When trigonal WMoScCsO₈ in P3m1 is calculated with LDA, the calculated energy band gap is 3.69 eV.
We ran LDA on alpha-TiNI and found that its calculated energy band gap is 0.00 eV.
We ran HSE06@PBE on an atomically thin sheet of 1T-SnSSe (3 layers) and found that its calculated energy band gap is 1.27 eV. Experimentally, SnSSe (alloy, P-3m1) has a band gap of 1.59 eV (nanostructure, diffuse reflectance).
We ran PBE0@PBE on a (1 0 0)-oriented surface of polar orthorhombic HfO₂ in Pca2₁ (10.4 Å film) and found that its calculated energy band gap is 6.70 eV. In experiments on bulk HfO2 (phase not stated), the band gap is 5.68 eV (approximate value).
We ran revPBE on a (112̄0)-oriented surface of CuPt-ordered Ga₂AsSb (6.2 Å film) (remark: doubtful: so small a gap may close between the k-points) and found that its calculated energy band gap is 0.05 eV. Measurements on bulk GaAs0.5Sb0.5 (alloy, F-43m) find a band gap of 0.81 eV.
When a (112̄0)-oriented surface of trigonal Y₂O₂Se in P3̄m1 (7.7 Å film) is calculated with PBE0@PBE, the calculated energy band gap is 3.89 eV.
We ran GW (G₀W₀@PBE) on rhombohedral Sn₂Rb₂O₃ in R3̄m and found that its calculated energy band gap is 1.67 eV.
We ran PBE on a sheet of HfTiSSe3 in Pm (1 layer) and found that its calculated energy band gap is 0.00 eV.
When trigonal Cd₃S₂Te in P3̄m1 is calculated with PBE, the calculated energy band gap is 0.00 eV.
When Ba2ZrTiO6 in P4mm is calculated with LDA, the calculated energy band gap is 2.31 eV. In experiments on Ba2ZrTiO6 (alloy, Pm-3m), the band gap is 3.3 eV (diffuse reflectance).
When a (1 1 1)-oriented surface of cubic Cu₂O in Pn3̄m (12.2 Å film) is calculated with PBE0+D3(BJ), the calculated energy band gap is 2.58 eV. As measured, bulk Cu2O (Pn-3m) has a band gap of 2.1 eV (298 K).
When an atomically thin sheet of tetradymite-type Sb₂SeTe₂ (3 layers) is calculated with HSE06, the calculated energy band gap is 0.44 eV. Measurements on bulk Sb2SeTe2 (R-3m) find a band gap of 0.34 eV (296 K, optical transmission).